InBP2 (space group R3m, No. 160) / DFT-PBEsol (remark: without LO-TO splitting) / top optical phonon: 719 cm-1
HgCd3Te4 (space group Pm, No. 6) / DFT (r2SCAN) / energy of formation: -0.47 eV/atom
strontium zinc oxide (SrZnO2) (space group Pnma, No. 62), at 4 GPa / hybrid DFT (HSE06) / lowest optical phonon at the zone centre (negative if imaginary): 42.08 cm⁻¹
RhRuBaP2 (space group I-4m2, No. 119) / MACE-MPA-0 (machine-learned potential) (remark: without LO-TO splitting) / top optical phonon: 325 cm-1
cadmium diphosphide (CdP2) (space group Pna2_1, No. 33), ε_[010] = -0.5%, uniaxial / PBEsol+D3(BJ) / calculated smallest direct gap: 1.772 eV; vs measured: unstrained CdP2 (P43212): band gap = 2.02 eV (single crystal, 293 K)
delta-SnAu (space group P6_3/mmc, No. 194), +1.2% (0001) biaxial strain / DFT (r2SCAN) / strain normal to the (0001) plane: -0.719 %
Ca2Bi2AlBO8 (space group Cm) / PBEsol+D3 / volume: 12.8 Å³/atom
Bi3Ba2 (space group Immm, No. 71) / DFT-PBEsol / energy of formation: -0.82 eV/atom
LiNaH2S2 (space group C2, No. 5) / PET-OMAD-S (machine-learned potential) / bulk modulus: 18 GPa
CdZnSe2 (space group Pmc2_1, No. 26) / DFT-PBEsol (remark: without LO-TO splitting) / top optical phonon: 217 cm-1
InAg2 (space group Cmcm, No. 63), +1.5% (001) biaxial strain / DFT-PBEsol (remark: doubtful: the k-mesh, or the interpolation on it, may be too coarse; without LO-TO splitting) / top optical phonon: 167 cm-1
TiLi2Cl6 (space group R-3, No. 148) / HSE06+D3 (remark: without LO-TO splitting) / top optical phonon: 392 cm-1
NbAlMgSrO6 (space group F-43m, No. 216) / mBJ / median energy of the optical transitions: 9.753 eV
RhBaO6I (space group P312, No. 149) / DFT (LDA) / calculated smallest direct gap: 1.675 eV
potassium fluoride (KF) (space group P6_3/mmc, No. 194) / HSE06+BSE / binding energy of the lowest direct exciton: 1.884 eV / energy of the lowest bright exciton: 5.416 eV / refractive index at 589 nm with excitons: 1.433; vs measured: KF (B1, Fm-3m): refractive index = 1.361 (at 578 nm); KF (Fm-3m): exciton binding energy = 0.9 eV (tightly bound (Frenkel) exciton)
ScHfB4 (space group P6/mmm, No. 191) / AM05 / volume: 9.8 Å³/atom